Simulation summary

Cd1 Hg3 S2 Se2 (P3m1) (at 8 GPa) was studied in MACE-MPA-0 (machine-learned potential), where its volume equals 25.3 Å³/atom.
Mn6AgZnN2 (P4/mmm) was studied in PBEsol, where its volume equals 10.9 Å³/atom.
Within r2SCAN, ZnTe (P63mc) is found to have a volume of 28.6 Å³/atom. Experiment gives ZnTe (F-43m) a volume of 28.22 Å³/atom (diffraction).
Within HSE06@PBE, a two-dimensional crystal of GST124 (GeSb2Te4) (isotropic in-plane strain of +0.75%) (remark: doubtful) is found to have an electron affinity of 4.03 eV.
Within PBEsol, NaAgBr2 (P4/mmm) is found to have a lowest optical phonon at the zone centre (negative if imaginary) of 35.13 cm⁻¹, a mean electronic relative permittivity of 4.689, a long-wavelength refractive index (mean over directions) of 2.166 and a birefringence (extraordinary less ordinary index) of 0.005.
BaZnPF (P4/nmm) was studied in revPBE, where its theoretical smallest direct gap equals 0.511 eV.
Cd1 O6 Sc2 Sn1 (P-3m1) was studied in MACE-MPA-0+D3(BJ) (machine-learned potential), where its formation energy equals -2.48 eV/atom.
Mo1 S4 W1 (Pmma) (at 2 GPa) was studied in HSE06, where its theoretical band gap equals 1.14 eV. Measurements on Mo1 S4 W1 (alloy, P63/mmc) at ambient pressure find a band gap of 1.4 eV (photoluminescence at ambient conditions).
Within LDA, MnFeNi (P3m1) is found to have a formation energy of -0.05 eV/atom.
Al1 In1 N3 Y1 (P21) was studied in SevenNet-l3i5 (machine-learned potential) (remark: without LO-TO splitting), where its highest zone-center phonon frequency equals 686 cm-1.
strontium nitride bromide (Sr2NBr) (R-3m) was studied in r2SCAN, where its volume equals 24.6 Å³/atom. In experiments on it, the volume is 24.37 Å³/atom (diffraction).
Within LDA, Al2 P1 Sb1 (P3m1) is found to have a theoretical smallest direct gap of 0.337 eV.